Simulation summary

Within r2SCAN+rVV10, Heusler-type Mn₃Si (remark: doubtful: the cells may be in different spin or electronic states, so their differences needn't come from the stated change) is found to have a volume of 10.7 Å³ per atom. In the lab, it shows a volume of 11.67 Å³/atom (diffraction).

Within PBEsol, the (100) surface plane of cesium vanadium sulfide (CsVS₃) (P1̄, #2) (10.3 Å thin film) is found to have a mean distance to the nearest neighbour of 2.401 Å, a distance between the film's outermost nuclei of 8.882 Å and a shortest distance between two atoms of 2.104 Å.

Within HSE06, lanthanum tantalum oxide (LaTaO₄) (Cmc2₁, #36) is found to have a calculated widest gap near the Fermi level of 4.908 eV and a calculated gap between filled and empty levels of 4.908 eV.

Within PBEsol, the Mg-La-Al compound MgLa₃Al₂ (P4/mmm, #123) is found to have a bulk modulus of 45 GPa.

Within PET-OMat-S (machine-learned potential), the Cr-Ir compound CrIr₃ (Pmmn, #59) (remark: without LO-TO splitting) is found to have a highest zone-center phonon frequency of 268 cm⁻¹.

A Cd substitutional on In in ordered In₀.₂₅Ga₀.₇₅P (Amm2, #38) (site fraction 1/4) was studied in TASK, where its calculated widest gap near the Fermi level equals 1.860 eV and its calculated gap between filled and empty levels equals 0.000 eV.

Within N12, Cs2Li2CdHgSe4 (C222) is found to have a bulk modulus of 22 GPa.

Within r²SCAN, neutral antisite Pd on the Ge sublattice in platinum palladium indium germanide (PtPd₄InGe) (P4/mmm, #123) (28-atom host supercell) is found to have a density of states within about 0.4 eV of the Fermi level of 0.620 states/eV per atom.

A neutral Si vacancy in ScNbSi (I4/mmm) (30-atom cell) was studied in r²SCAN, where its mean outward shift of the defect site's first shell of neighbours equals 0.057 Å and its largest shift of a host atom equals 0.108 Å.

Within rVV10, a 2D slab of bismuth telluride (BiTe₂) (C2/m, #12) (3-layer-thick film) is found to have an ionization potential of 4.65 eV.

A Pd substitutional on Ag (4-fold site) in Sr-Ag-In-Bi compound Sr₂Ag₃InBi₄ (C222, #21) (site fraction 1/9) was studied in vdW-DF-cx, where its density of states within about 0.4 eV of the Fermi level equals 0.321 states/eV per atom.

Within vdW-DF-cx, lanthanum palladium phosphide (LaPdP) (P6₃/mmc, #194) (remark: doubtful) is found to have a density of states within about 0.4 eV of the Fermi level of 0.381 states/eV per atom.

Within r²SCAN, AsBa₂F₂PRu₂ (Imma, #74) is found to have a mean distance from As to its 4 nearest neighbours of 2.447 Å.

the La-Y-Au-Ag compound LaYAu₈Ag₄ (P4/mmm, #123) was studied in r²SCAN, where its volume equals 19.8 Å³ per atom.

An O substitutional on N (site 2 of 3) in hafnium zirconium nitride (Hf₃Zr₄N₇) (R3, #146) (site fraction 1/14) was studied in r2SCAN+rVV10 (remark: doubtful), where its substitution energy equals -1.29 eV.

L12 Co₃Ti was studied in PBEsol, where its net magnetic moment equals 0.57 μB per atom.

Within MACE-MPA-0 (machine-learned potential), Ag₃O₄Sb (P4̄3n, #218) is found to have a shear modulus (Hill average) of 8.42 GPa, a Young's modulus (Hill average) of 24.32 GPa, an elastic constant C11 of 93.83 GPa, an elastic constant C12 of 61.60 GPa, an elastic constant C44 of 5.28 GPa and a highest zone-centre vibration of the computed cell of 599.9 cm⁻¹.

Within PET-OMat-S (machine-learned potential), Au substituting for Pd (5-fold site) in Sr3Pd4Sn7 (P-1) (1 in 8) is found to have a substitution energy of 0.37 eV.

The (001) surface plane of Pt-Cu compound Pt₂Cu₅ (C2/c, #15) (10.2 Å thin film) was studied in PBEsol, where its surface energy equals 2.22 J/m².

Within mBEEF, Sn substituting for Sb (4-fold site) in Ru9Zn7Sb8 (Fm-3m) (1 in 8) (remark: doubtful: it includes the strain energy of another functional's geometry) is found to have a substitution energy of 0.63 eV.

The (001) surface plane of scandium tungsten nitride (ScWN₃) (P2₁/m, #11) (7.5 Å thin film) was studied in PBEsol, where its electron affinity equals 3.50 eV.

An As substitutional on Se (next to 6 Pb) in Pb₃S₃Se₂Sn₂ (Cm, #8) (site fraction 1/6) was studied in HSE06 (remark: doubtful: the cells may differ in a second way, such as a distortion that only some of them made, so their differences needn't come from the stated change), where its calculated widest gap near the Fermi level equals 0.474 eV and its calculated gap between filled and empty levels equals 0.000 eV.

Within PBEsol, the (010) surface plane of Cd₃Hg₂STe₄ (P1, #1) (9.0 Å thin film) is found to have a surface energy of 0.23 J/m².

Within LDA, a 2D slab of indium telluride (In₂Te₃) (C2/m, #12) (2-layer-thick film) is found to have a calculated smallest direct gap of 0.692 eV. Experiment gives bulk In2Te3 (F-43m) a smallest direct gap of 1.14 eV (298 K).

The (100) surface plane of palladium aluminum antimonide (Pd₈Al₂Sb) (C2/m, #12) (13.2 Å thin film) was studied in BEEF-vdW, where its density of states within about 0.2 eV of the Fermi level equals 0.403 states/eV per atom.

Within rVV10, a 2D slab of ordered Sn₀.₅Ge₀.₅Se (P2₁/m, #11) (2-layer-thick film) is found to have a calculated smallest direct gap of 1.036 eV.

Within r²SCAN, a neutral O-site vacancy (site 1 of 3) in θ-Al₂O₃ (C2/m, #12) (30-atom host supercell) is found to have a mean outward shift of the defect site's first shell of neighbours of -0.070 Å and a largest shift of a host atom of 0.141 Å.

A neutral Mn-site vacancy in manganese chromium aluminum selenide (Mn₂Cr₃AlSe₈) (R3̄m, #166) (28-atom simulation cell, with respect to the elemental phases) was studied in rSCAN (remark: doubtful: it includes the strain energy of another functional's geometry), where its formation energy equals 2.68 eV.

Ge₂Pt₃SiTi₃ (P6̄2m, #189) was studied in r2SCAN-L, where its volume equals 15.5 Å³ per atom.

the Cu-Ni-In compound CuNi₅In₂ (Amm2, #38) was studied in SevenNet-l3i5 (machine-learned potential), where its formation energy equals -0.08 eV per atom.

indium vanadium oxide (In₃VO₄) (Imm2, #44) was studied in r²SCAN, where its mean electron effective mass equals 0.77 electron masses.

A 2D slab of ordered In₀.₅Al₀.₅Cl₃ (C2, #5) (1L) was studied in HISS, where its calculated band gap equals 6.15 eV.